Pb5CdSn2Te8 (Cm) | N12 | formation energy per atom: -0.28 eV/atom
Br4 K2 Mn1 (I4/mmm, no. 139) | DFT (LDA) (remark: not the ground state) | conduction-band effective mass: 1.17 m_e
Cu3 Ni1 Ti12 (I4/mmm, no. 139) | MACE-MPA-0 (machine-learned potential) | V/N: 15.7 Å³/atom
Au1 Ge1 In1 S4 (I$\bar{4}$, no. 82) | MACE-MPA-0+D3(BJ) (machine-learned potential) | minimum optical phonon frequency ω$_{min}$ at the Γ point (imaginary modes negative): 23.01 cm^-1
Cu4 Hf1 Mg1 (F$\bar{4}$3m, no. 216) | PET-OMAD-S (machine-learned potential) | Hill-averaged shear modulus G$_{H}$: 60.54 GPa | Young's modulus E in the Hill approximation: 155.6 GPa | elastic stiffness c11: 181.2 GPa | elastic stiffness c12: 90.37 GPa | elastic stiffness c44: 73.40 GPa | Poisson's ratio (Voigt–Reuss–Hill average): 0.285
Na1 Rh1 S2 (R$\bar{3}$m, no. 166) | rVV10 (remark: doubtful: it includes the strain energy of another functional's geometry) | formation energy per atom: -0.85 eV/atom
Ca2 Pt1 Zn2 (Immm, no. 71) | PET-OMat-S (machine-learned potential) | V/N: 22.0 Å³/atom
C$_{6}$H$_{22}$F$_{4}$N$_{2}$Sn (P$\bar{1}$, no. 2) | DFT-r2SCAN (remark: doubtful: it includes the strain energy of another functional's geometry) | formation energy per atom: -0.59 eV/atom
Ge2 V1 (P6$_{2}$22, no. 180), +2% biaxial strain in the (0001) plane, other dimensions held | DFT-r2SCAN | mean nearest-neighbour distance: 2.600 angstrom | shortest Ge–neighbor distance in the first coordination shell: 2.599 angstrom | largest Ge–ligand distance in the first coordination shell: 2.817 angstrom
B1 In3 P4 (Imm2, no. 44) | PET-MAD-S 1.6 (machine-learned potential) | minimum optical phonon frequency ω$_{min}$ at the Γ point (imaginary modes negative): -91.46 cm^-1
87R-SiC (R3m, no. 160), +1.5% uniaxial strain along [1-100] | MACE-MPA-0 (machine-learned potential) | V/N: 10.7 Å³/atom [experiment: unstrained SiC (R3m): volume = 10.34 Å³/atom (diffraction)]
C4H6N6O3 (C2/c), -2.4% biaxial strain in the (001) plane | HSE06+D3 | V/N: 9.6 Å³/atom [experiment: unstrained C4H6N6O3 (C2/c): volume = 9.76 Å³/atom (100 K, diffraction)]
Ag1 As1 Na2 S4 (Pmn2$_{1}$, no. 31) | DFT-PBEsol | conduction-band effective mass: 0.31 m_e
Hf2 O8 V1 W1 (P2/m, no. 10), on the lattice of WTi2VO8 | DFT-PBEsol | total magnetic moment per atom: 0.14 μB per atom
W2Mo2S5Te3 (P3m1), -1.6% uniaxial strain along [11-20] | r2SCAN+D3(BJ) | a: 3.291 angstrom | unit-cell edge length c: 26.03 angstrom | density: 7.574 g/cm^3 | mean nearest-neighbour distance: 2.482 angstrom | shortest W–neighbor distance in the first coordination shell: 2.408 angstrom | largest W–ligand distance in the first coordination shell: 2.710 angstrom
Tl4SSe (C2/m), -2.4% biaxial strain in the (010) plane | r2SCAN+rVV10 | DOS within ~0.2 eV of E$_{F}$: 0.069 states/eV per atom
ordered Mg$_{0.25}$Zn$_{0.75}$Te (P$\bar{4}$3m, no. 215) | DFT-HSE06 | conduction-band effective mass: 0.13 m_e
Mn4CoNi15 (P4/mmm) | DFT-PBEsol | formation energy per atom: -0.07 eV/atom
C3Br5AuClN (P21/m) | rVV10 (remark: doubtful: the cell's symmetry or starting geometry may have kept it from a lower structure) | hole effective mass (harmonic mean over directions): 2.305 m_e
Mo1 Nb1 S6 Sn1 (P3m1, no. 156) | SOGGA | DOS within ~0.2 eV of E$_{F}$: 0.374 states/eV per atom
Cd1 Mg1 Se6 Zn4 (P3m1, no. 156), -2.25% uniaxial strain along [1-100] | DFT-HSE06 | V/N: 24.4 Å³/atom
Ti2SnSe6 (P-31m), at 2 GPa | r2SCAN+D3(BJ) | a: 6.301 angstrom | unit-cell edge length c: 5.838 angstrom | density: 5.693 g/cm^3 | mean nearest-neighbour distance: 2.571 angstrom | shortest Se–neighbor distance in the first coordination shell: 2.558 angstrom | largest Se–ligand distance in the first coordination shell: 2.680 angstrom
Ni1 Ti1 (P31m, no. 157), +2% uniaxial strain along [0001], other dimensions held | EAM (force field) (remark: doubtful) | E$_{strained}$ − E$_{unstrained}$: 4.192 meV per atom | uniaxial stress σ (positive in tension): 4.595 GPa
Au1 Nb1 Sb3 Ta1 (I2$_{1}$2$_{1}$2$_{1}$, no. 24) | DFT-HSE06 | DOS within ~0.4 eV of E$_{F}$: 0.402 states/eV per atom